Calculated properties

Task: estimate the r2SCAN result for Ba2SrMg2P4 (C2/m).
Answer: ρ_calc 3.727 g/cm^3, mean nearest-neighbour (NN) spacing 2.713 Å, cell length a 16.46 Å, lattice parameter b 4.500 Å, c lattice constant 6.898 Å and β (conventional cell) 111.2 degrees

Task: estimate the r²SCAN-L result for Ga5Sb3Se3 (Pmm2).
Answer: average volume per atom 28 A^3/atom

In experiments on MoSSe (P3m1), the optical gap is 1.68 eV (film, 1 layer, photoluminescence).
Task: estimate the rVV10 result for MoSSe (Cm).
Answer: calculated bandgap 0.8 eV

Task: estimate the PBEsol result for Sn2Cd2S3Se (Cm).
Answer: average volume per atom 24 A^3/atom

Q: What does PET-OMAD-S (machine-learned potential) give for Ga2In2As3Sb (P3m1) (uniaxial strain ∥ [1-100]: +1.6%)?
A: The min. optical phonon freq. at Γ (imag. as negative) is 29.07 cm^-1.

Task: estimate the PBEsol result for Mo2Ti3 (R-3m) (+2% equibiaxial strain in (0001), other strain components zero).
Answer: calculated bandgap 0.0 eV

Task: estimate the LDA result for Al5CuCo (Cm).
Answer: calculated bandgap 0.0 eV

Task: estimate the r2SCAN result for AlY2N3 (Immm) ((010) plane strained biaxially by +2.4%).
Answer: cell length a 3.329 Å, lattice parameter b 4.733 Å, c lattice constant 10.00 Å, ρ_calc 5.200 g/cm^3, mean nearest-neighbour (NN) spacing 2.283 Å and smallest first-neighbour distance of nitrogen 2.231 Å

Task: estimate the r2SCAN result for GaAl2BN4 (I-4) (at 3 GPa).
Answer: cell length a 4.213 Å, c lattice constant 8.349 Å, ρ_calc 4.269 g/cm^3, mean nearest-neighbour (NN) spacing 1.723 Å, smallest first-neighbour distance of nitrogen 1.620 Å and d_max from N to its first coordination shell 1.620 Å

Measurements on unstrained Ta4Ba5O15 (P-3m1) find a volume of 14.29 Å³/atom (298 K, diffraction).
Task: estimate the r2SCAN result for hexagonal perovskite Ta4Ba5O15 ((0001) plane strained biaxially by +1%).
Answer: average volume per atom 15 A^3/atom

Task: estimate the r2SCAN result for SnAl2GeSe3S (Cm).
Answer: calculated bandgap 0.0 eV

Task: estimate the r2SCAN result for GaIrTiZn (F-43m).
Answer: calculated bandgap 0.4 eV

Q: What does r2SCAN give for ZnAu2Pd (I-4m2) (in the unit cell of NiAu2Zn)?
A: The ab-plane ρ × λ is 13.63 10⁻¹⁶ Ω m² and the bulk resistivity × MFP, c direction is 7.092 10⁻¹⁶ Ω m².

Q: What does PET-OMAD-S+D3(BJ) (machine-learned potential) give for silver thioaluminate (P3m1) (-2.4% equibiaxial strain in (11-20), other strain components zero)?
A: The E_strain is 16.23 meV/atom and the mean biaxial stress (tension positive) is -6.609 GPa.

Q: What does HSE06 give for rock-salt SnSe (Fm-3m) (-4.5% uniaxial strain along [111], other dimensions held)?
A: The E_strain is 13.88 meV/atom and the uniaxial tensile stress (negative in compression) is -3.712 GPa.

Q: What does Hartree-Fock+SOC give for RhLiF4 (Cmmm) (ε = +2.4% along [010], all other strain components zero)?
A: The calculated lowest direct band-gap energy E_dir is 16.00 eV.

Task: estimate the optB88-vdW result for MgCd2ZnSe4 (Pm) (at 1 GPa).
Answer: calculated bandgap 0.9 eV

Q: What does LDA give for MgScIrSi (F-43m)?
A: The E_form is -0.6 eV per atom.

Q: What does HSE06 give for ZrHf2C3 (I4/mmm)?
A: The E_form is -1.0 eV per atom.

Task: estimate the HSE06+D3(BJ) result for Hf5S3Se5Te2 (P3m1) ((0001) plane strained biaxially by +4.5%).
Answer: calculated lowest direct band-gap energy E_dir 1.027 eV

When unstrained NbS2 (3-layer polytype, R3m) is measured, the highest zone-centre phonon is 450 cm⁻¹ (Raman spectroscopy).
Q: What does GFN1-xTB (tight binding) give for 3R-NbS2 (R3m) (-1% biaxial strain in the (0001) plane) (remark: doubtful: it relaxed to a cell whose proportions differ from the given one's by over 8%; without LO-TO splitting)?
A: The highest phonon wavenumber at q = 0 (without LO–TO splitting) is 351 cm^-1.

Task: estimate the r2SCAN result for Ba2TiSnO6 (Amm2).
Answer: average volume per atom 14 A^3/atom

Q: What does PET-OMat-S (machine-learned potential) give for Fe4VMg (F-43m)?
A: The average volume per atom is 13 A^3/atom.

Task: estimate the MACE-MPA-0 (machine-learned potential) result for Ba4PN (P2/m).
Answer: Voigt–Reuss–Hill shear modulus 5.89 GPa, Hill-averaged Young's modulus 15.71 GPa, ν (Hill average) 0.334, polycrystalline longitudinal elastic wave velocity vl 2.467 km/s, transverse wave speed cT in a polycrystalline solid 1.231 km/s and Debye temperature from elastic constants 118.0 K